Computed values

At the HSE06 level, SrCrO2 [P4/mmm] shows a lattice parameter a of 3.993 Å, a lattice parameter c of 3.432 Å, a ρ of 5.208 g/cc, an avg. NN distance rNN of 2.156 Å, a smallest first-neighbour distance of chromium of 1.997 Å and a maximum first-shell bond length around chromium of 1.997 Å.
According to r2SCAN, CuHg2InS4 [Cm] (under biaxial strain of -1.2% in the (100) plane) has a lattice parameter a of 15.17 Å, a lattice parameter b of 3.990 Å, a lattice parameter c of 6.876 Å, a ρ of 6.326 g/cc, an avg. NN distance rNN of 2.396 Å and a smallest first-neighbour distance of sulfur of 2.283 Å.
In the lab, LaRu4Sb12 (Im-3) shows a = 9.27 Å (filled skutterudite). According to r2SCAN, skutterudite LaRu4Sb12 has a lattice parameter a of 9.335 Å, a ρ of 8.182 g/cc, an avg. NN distance rNN of 2.679 Å, a smallest first-neighbour distance of lanthanum of 3.511 Å and a maximum first-shell bond length around lanthanum of 3.511 Å.
According to HSE06, InGa4P2As3 [Imm2] (-3% uniaxial strain along [010]) has a lattice parameter a of 4.003 Å, a lattice parameter b of 19.49 Å, a lattice parameter c of 5.734 Å, a ρ of 5.051 g/cc, an avg. NN distance rNN of 2.401 Å and a smallest first-neighbour distance of arsenic of 2.422 Å.
At the r2SCAN+D3(BJ) level, Hf2ZrS3Se3 [Cm] shows a lattice parameter a of 13.67 Å, a lattice parameter b of 3.693 Å, a lattice parameter c of 8.868 Å, a ρ of 6.027 g/cc, an avg. NN distance rNN of 2.575 Å and a β angle of the conventional unit cell of 105.9 degrees.
According to r2SCAN, V2Ta3Nb2C7 [R3m] (+0.8% strain applied along the [0001] axis) has a lattice parameter a of 3.111 Å, a lattice parameter c of 53.29 Å, a ρ of 10.20 g/cc, an avg. NN distance rNN of 2.183 Å, a smallest first-neighbour distance of vanadium of 2.124 Å and a maximum first-shell bond length around vanadium of 2.166 Å.
Measurements on Ag2CO3 (P21/m) find a = 4.852, b = 9.549, c = 3.254 Å (295 K, synchrotron X-ray powder diffraction, on the paper's own axes). Measurements on unstrained Ag2CO3 (P21/m) find a density of 6077 kg/m³ (298 K). At the r2SCAN level, monoclinic Ag2CO3 (+0.75% strain applied along the [100] axis) shows a lattice parameter a of 3.198 Å, a lattice parameter b of 9.657 Å, a lattice parameter c of 4.889 Å, a ρ of 6.077 g/cc, an avg. NN distance rNN of 1.599 Å and a smallest first-neighbour distance of carbon of 1.288 Å.
At the r2SCAN level, CrIr3Ru2 [Amm2] (-0.5% strain applied along the [010] axis) shows a lattice parameter a of 4.283 Å, a lattice parameter b of 2.691 Å, a lattice parameter c of 14.07 Å, a ρ of 17.01 g/cc, an avg. NN distance rNN of 2.632 Å and a smallest first-neighbour distance of ruthenium of 2.611 Å.
At the r2SCAN level, Sb4SeTe5 [Imm2] (under 4.5 GPa pressure) shows a lattice parameter a of 4.142 Å, a lattice parameter b of 6.095 Å, a lattice parameter c of 22.63 Å, a ρ of 6.998 g/cc, an avg. NN distance rNN of 2.984 Å and a smallest first-neighbour distance of selenium of 2.902 Å.
Experimentally, unstrained WCo3 (D019, Ni3Sn type, P63/mmc) has a = 5.11, c = 4.1 Å. At the PBEsol level, chi-WCo3 (under biaxial strain of -2.4% in the (0001) plane) shows a lattice parameter a of 4.925 Å, a lattice parameter c of 4.103 Å, a ρ of 13.90 g/cc, an avg. NN distance rNN of 2.409 Å, a smallest first-neighbour distance of cobalt of 2.391 Å and a maximum first-shell bond length around cobalt of 2.534 Å.
According to PBEsol, HgZnTe2 [P3m1] has a lattice parameter a of 4.435 Å, a lattice parameter c of 7.325 Å, a ρ of 6.937 g/cc and an avg. NN distance rNN of 2.685 Å.
According to r2SCAN, Ga2Al2AsSb3 [Fmm2] has a lattice parameter a of 8.543 Å, a lattice parameter b of 8.546 Å, a lattice parameter c of 12.06 Å, a ρ of 4.779 g/cc and an avg. NN distance rNN of 2.551 Å.
According to rev-vdW-DF2, Bi4As4Se8TeS3 [Pm] has a lattice parameter a of 6.878 Å, a lattice parameter b of 3.968 Å, a lattice parameter c of 19.02 Å, a ρ of 6.425 g/cc, an avg. NN distance rNN of 2.719 Å and a β angle of the conventional unit cell of 97.40 degrees.
In the lab, UCuP2 (I4/mmm) shows a = 3.803 Å (tabulated in-plane U-U distance). In the lab, UCuP2 (tetragonal) shows a density of 9.01 g/cm³. At the PBEsol level, UCuP2 [I4/mmm] shows a lattice parameter a of 3.723 Å, a lattice parameter c of 18.19 Å, a ρ of 9.578 g/cc and an avg. NN distance rNN of 2.534 Å.
According to r2SCAN, Pb2S3 [P21/c] (under 1 GPa pressure) has a lattice parameter a of 8.900 Å, a lattice parameter b of 6.584 Å, a lattice parameter c of 9.491 Å, a ρ of 6.684 g/cc, an avg. NN distance rNN of 2.654 Å and a smallest first-neighbour distance of sulfur of 2.596 Å.
Experimentally, Mn2CoAl (F-43m) has a = 5.839 Å (polycrystal, powder XRD). According to r2SCAN, Mn2CoAl [F-43m] has a lattice parameter a of 5.907 Å, a ρ of 6.311 g/cc, an avg. NN distance rNN of 2.558 Å, a smallest first-neighbour distance of aluminum of 2.558 Å and a maximum first-shell bond length around aluminum of 2.558 Å.
According to r2SCAN, NbV2Ge6 [C222] has a lattice parameter a of 4.872 Å, a lattice parameter b of 8.380 Å, a lattice parameter c of 6.631 Å, a ρ of 7.736 g/cc, an avg. NN distance rNN of 2.593 Å and a smallest first-neighbour distance of vanadium of 2.585 Å.
At the r2SCAN level, Ca5Ir3S12 [P-62m] shows a lattice parameter a of 11.25 Å, a lattice parameter c of 3.709 Å, a ρ of 4.748 g/cc, an avg. NN distance rNN of 2.489 Å, a smallest first-neighbour distance of calcium of 2.756 Å and a maximum first-shell bond length around calcium of 2.925 Å.
Measurements on unstrained PtSn2 (fluorite type, Fm-3m) find a = 6.425 Å. According to r2SCAN, fluorite-type PtSn2 (under biaxial strain of -1.5% in the (111) plane) has a lattice parameter a of 6.463 Å, a ρ of 10.65 g/cc, an avg. NN distance rNN of 2.785 Å, a smallest first-neighbour distance of platinum of 2.785 Å, a maximum first-shell bond length around platinum of 2.839 Å and an ε⊥ (normal to the (111) plane) of 1.997 %.
According to r2SCAN, SrMoW5S8 [P1] (under 15 GPa pressure) has a lattice parameter a of 6.300 Å, a lattice parameter b of 6.303 Å, a lattice parameter c of 6.308 Å, a ρ of 9.034 g/cc, an avg. NN distance rNN of 2.402 Å and a smallest first-neighbour distance of strontium of 2.730 Å.
At the r2SCAN level, Sr3Cu2Zn2As4 [P-3m1] (under biaxial strain of +1.2% in the (0001) plane) shows a lattice parameter a of 4.290 Å, a lattice parameter c of 15.72 Å, a ρ of 5.438 g/cc, an avg. NN distance rNN of 2.708 Å, a smallest first-neighbour distance of zinc of 2.575 Å and a maximum first-shell bond length around zinc of 2.579 Å.
According to PBEsol, Sn7S2Se2Te3 [C2/m] has a lattice parameter a of 18.75 Å, a lattice parameter b of 4.267 Å, a lattice parameter c of 10.35 Å, a ρ of 6.192 g/cc, an avg. NN distance rNN of 2.934 Å and a β angle of the conventional unit cell of 111.6 degrees.
At the PBEsol level, Na2AuCoO4 [Pm] (under biaxial strain of -1% in the (100) plane) shows a lattice parameter a of 3.551 Å, a lattice parameter b of 5.675 Å, a lattice parameter c of 5.726 Å, a ρ of 5.537 g/cc, an avg. NN distance rNN of 1.972 Å and a smallest first-neighbour distance of sodium of 2.298 Å.
According to PBEsol, Fe5PtPdNi [Amm2] has a lattice parameter a of 3.653 Å, a lattice parameter b of 7.397 Å, a lattice parameter c of 7.232 Å, a ρ of 10.86 g/cc and an avg. NN distance rNN of 2.563 Å.